Computed values

Calculations on TlAuS2 (Cmcm) with TASK yield a calculated E_g^dir of 1.424 eV.
Calculations on SrSbO3 (C2/m) with M11-L yield a calculated E_g^dir of 2.233 eV.
With MS1, we obtain for Sc4P2SbAsO16 (Immm) (+2.4% uniaxial strain along [010]) a calculated E_g^dir of 1.637 eV.
Calculations on C6H14N2Te10 (P-1) (uniaxial strain ε = -2.4% along [100]) with HSE06+D3(BJ) yield a calculated E_g^dir of 1.340 eV.
With HSE06+D3, we obtain for CH7P7O4 (Pc) a calculated E_g^dir of 2.281 eV and a hole eff. mass (directional harmonic avg.) of 1.421 m_e.
Calculations on IrAgS4 (P2/m) with PBE0 yield a calculated E_g^dir of 1.695 eV.
With sX-LDA, we obtain for Ga4In4P5As3 (Pmm2) a calculated E_g^dir of 0.874 eV.
As measured, HfSe2 (1T, P-3m1) has a smallest direct gap of 2.02 eV (reflectivity). Calculations on hafnium diselenide (HfSe2) (Pca21) with HSE yield a calculated E_g^dir of 1.870 eV and a hole eff. mass (directional harmonic avg.) of 0.273 m_e.
With HSE06+D3, we obtain for ZrSnPtS6 (P3m1) ((0001) plane strained biaxially by -0.5%) a calculated E_g^dir of 2.099 eV, a strain-induced change in total energy of 0.681 meV/atom and an avg. in-plane stress (+ = tension) of -0.961 GPa.
Calculations on NS2 (P42nm) (pressure: 4 GPa) with r2SCAN+D3(BJ) yield a calculated E_g^dir of 1.403 eV.
With HSE06+D3, we obtain for C4H6O2S2 (P-1) (pressure: 4.5 GPa) a calculated E_g^dir of 3.752 eV.
With sX-LDA, we obtain for GaAlPAs (Pmm2) ((001) plane strained biaxially by -2%) a calculated E_g^dir of 1.817 eV.
With GW (G₀W₀@r2SCAN), we obtain for CaMgC2N4 (R-3m) a calculated E_g^dir of 5.942 eV.
Calculations on In3AlP2Sb2 (P3m1) with B3PW91 yield a calculated E_g^dir of 0.569 eV.
Calculations on sulvanite-type copper tantalum sulfide with optB88-vdW yield a calculated E_g^dir of 2.368 eV.
With HSE, we obtain for SrCaZnP2 (Cmc21) (-2% biaxial strain in the (001) plane) a calculated E_g^dir of 1.874 eV, a strain-induced change in total energy of 7.215 meV/atom and an avg. in-plane stress (+ = tension) of -2.446 GPa.